| Crystal | Symmetry | experimental value | Functional | Average volume per atom [Å3/atom] |
|---|---|---|---|---|
| LiCd₂Bi | P4/mmm | - | r2SCAN | 23 |
| Ag3TeBr | Cc | - | PBE | 27 |
| Li₆SiO₄Cl₂ | F4̄3m | - | r2SCAN+rVV10 | 12 |
| Sr₂N | P3̄m1 | - | r2SCAN | 30 |
| BiAuO₃ | Pnma | - | r2SCAN | 15 |
| SrGa4As4 | P-3m1 | - | HSE06 | 24 |
| γ-TeO2 | P212121 | volume 15.23 Å³/atom (diffraction) | r2SCAN+rVV10 | 16 |
| LaNi₂P₂ | I4/mmm | volume 15.47 Å³/atom (diffraction) | r2SCAN | 16 |
| LaIr₂Si₂N | I4/mmm | - | r2SCAN | 16 |
| Ag₂YBiS₄ | R3̄m | - | r2SCAN | 22 |
| Sc₂RhIr | P4/mmm | - | r2SCAN | 17 |
| ThOTe | P4/nmm | volume 21.47 Å³/atom (diffraction) | r2SCAN | 24 |
| La₃MnBi₅ | P6₃/mcm | volume 29.46 Å³/atom (193 K, diffraction) | r2SCAN+rVV10 | 30 |
| Ho5O7Cl | R-3m | - | r2SCAN+D4 | 14 |
| Cs2CrF6 | I4/mmm | Cs2CrF6 (Fm-3m): volume 20.40 Å³/atom (diffraction) | r2SCAN+rVV10 | 19 |
| NaTmTl2 | Fm-3m | - | r2SCAN | 26 |
| RbLuSn₂O₆ | C2/m | - | r2SCAN | 16 |
| S₄O₁₁ | P1 | - | r2SCAN+rVV10 | 13 |
| KCl₃ | P2₁ | - | r2SCAN+rVV10 | 27 |
| PdPtIn₂ | Fm3̄m | - | PBEsol | 17 |
| Na3VOS3 | Cmc21 | volume 21.18 Å³/atom (diffraction) | r2SCAN+rVV10 | 21 |
| RaAsS₃ | C2/m | - | r2SCAN+rVV10 | 28 |
| YThPt2Ge4 | Immm | - | r2SCAN | 20 |
| Y4PdAg3 | Im-3m | - | r2SCAN | 23 |